[MS-B86bl] tetragonal CaGa4 in No. 139, with the lattice vectors of BaGa4: density of states within about 0.2 eV of the Fermi energy = 0.305 states/eV per atom
[PBEsol] tetragonal LaNiGe3 in No. 107: maximum phonon frequency at Γ (simulation cell) = 267.0 cm-1
[GFN1-xTB (tight binding)] CGe2Si5 in P3m1: calculated bandgap energy = 0.00 eV
[HSE06] hexagonal Hf2ZnN in No. 194, external pressure of 4.5 GPa: density of states within about 0.2 eV of the Fermi energy = 0.269 states/eV per atom
[r2SCAN+D3(BJ)] Mo3SSe4Te in Cm, -1.2% biaxial strain in the (100) plane (remark: without LO-TO splitting): highest Γ-point phonon frequency = 403 cm-1
[LDA] cubic BP, +1% axial strain in the [110] direction: strain energy = 1.344 meV atom⁻¹, axial stress under uniaxial loading (tensile positive) = 3.704 GPa
[HSE06+D3(BJ)] SnTiTe4 in P2/m, at 1.5 GPa (remark: without LO-TO splitting): highest Γ-point phonon frequency = 278 cm-1
[PET-OMAD-S+D3(BJ) (machine-learned potential)] TiSn2S3Se3 in P3m1: ΔEf = -0.71 eV per atom
[HSE06] tetragonal AgScSiSe4 in No. 82: calculated smallest valence-to-conduction band gap at the same k-point = 2.720 eV, hole effective mass mh* harmonically averaged over directions = 1.647 m_e
[PBEsol] SrAg2SiS3Se in P1: lowest zone-centre optic mode frequency (negative when imaginary) = 43.39 cm-1
[PET-OMat-S (machine-learned potential)] tetragonal Ca2CoPtN in No. 123: Voigt–Reuss–Hill shear modulus = 44.04 GPa, modulus of elasticity (Hill average) = 113.3 GPa, C11 = 137.7 GPa, C12 = 32.26 GPa, C13 = 50.14 GPa, C33 = 326.9 GPa
[r2SCAN+D3(BJ)+SOC] trigonal In3NAs2 in No. 156: cell volume per atom = 23.5 Å3/atom
[r2SCAN+D4] monoclinic N3SO2F in No. 9, external pressure of 1.5 GPa: calculated bandgap energy = 4.86 eV
[SevenNet-l3i5 (machine-learned potential)] trigonal Hf3VP4 in No. 156, with the lattice vectors of Hf3TiP4: lowest zone-centre optic mode frequency (negative when imaginary) = 67.88 cm-1
[PBEsol] trigonal Pt3Li2 in No. 164, with the lattice vectors of Pt3Ag2: intrinsic resistivity at 300 K = 8.9 μΩ cm
[r2SCAN] tetragonal NiCu2Al4 in No. 139: intrinsic resistivity at 300 K = 6.1 μΩ cm
[HSE06] Sr2SnPbSi in Pm (remark: without LO-TO splitting): highest Γ-point phonon frequency = 287 cm-1
[rev-vdW-DF2] AuCuAl2Se4 in I-4, +3.38% shear strain between [100] and [001]: strain energy = 1.424 meV atom⁻¹, shear stress σs = 0.750 GPa
[PET-MAD-S 1.6 (machine-learned potential)] tetragonal Cs2N3I in No. 127: C44 = 8.94 GPa, maximum phonon frequency at Γ (simulation cell) = 2115 cm-1, Poisson's ratio from the Hill-averaged bulk and shear moduli = 0.245, isotropic aggregate VP = 2.585 km/s, transverse acoustic velocity vT in polycrystalline form = 1.502 km/s, Debye temperature from elastic constants = 159.0 K
[r2SCAN] orthorhombic Mg2SnZn2Te5 in No. 44: conduction-band effective mass = 0.69 m_e
[r2SCAN] MgZn2O3 in I4/mmm, +2.25% biaxial strain in the (001) plane: cell length a = 3.076 Å, lattice parameter c = 12.48 Å, density = 5.709 g/cm^3, mean nearest-neighbor separation = 2.076 Å, shortest Zn–neighbor distance in the first coordination shell = 2.082 Å, longest Zn–neighbour distance in the first coordination sphere = 2.175 Å
[PET-OMAD-S (machine-learned potential)] hexagonal BaPtTe in No. 194: Voigt–Reuss–Hill shear modulus = 27.40 GPa, modulus of elasticity (Hill average) = 71.84 GPa, C11 = 129.8 GPa, C12 = 76.85 GPa, C13 = 34.60 GPa, C33 = 68.99 GPa
[v2-sregTM] rhombohedral LaNiAl4Ge2 in No. 166, (0001)-plane biaxial strain: -1%: density of states within about 0.2 eV of the Fermi energy = 0.219 states/eV per atom
[LDA] orthorhombic K2P2SO5 in No. 44 (remark: doubtful: it includes the strain energy of another functional's geometry): ΔEf = -2.08 eV per atom
[r2SCAN] trigonal Ni2CuMg3 in No. 164: cell volume per atom = 14.2 Å3/atom
[optPBE-vdW] orthorhombic NbMo2VSi4 in No. 25 (remark: doubtful: it includes the strain energy of another functional's geometry): ΔEf = -0.18 eV per atom
[r2SCAN] rock-salt CaO in No. 225, external pressure of 12 GPa: cell volume per atom = 12.7 Å3/atom; vs expt.: CaO (Fm-3m) at ambient pressure: volume = 13.92 Å³/atom (298 K, diffraction)
[r2SCAN] rhombohedral In2Ga3NAs4 in No. 160: lowest zone-centre optic mode frequency (negative when imaginary) = 36.89 cm-1
[vdW-DF2] monoclinic PbSb2O6 in No. 12: conduction-band effective mass = 0.52 m_e
[LDA] monoclinic PbCd2SeTe2 in No. 8, -1.5% axial strain in the [010] direction: cell volume per atom = 34.0 Å3/atom
[PBEsol] tetragonal RbNaCdSe2 in No. 119: cell volume per atom = 28.4 Å3/atom
[DD-RSH-CAM] Rb2PtF4Cl2 in I4/mmm, on the lattice of Cs2PtF4Cl2: calculated bandgap energy = 6.41 eV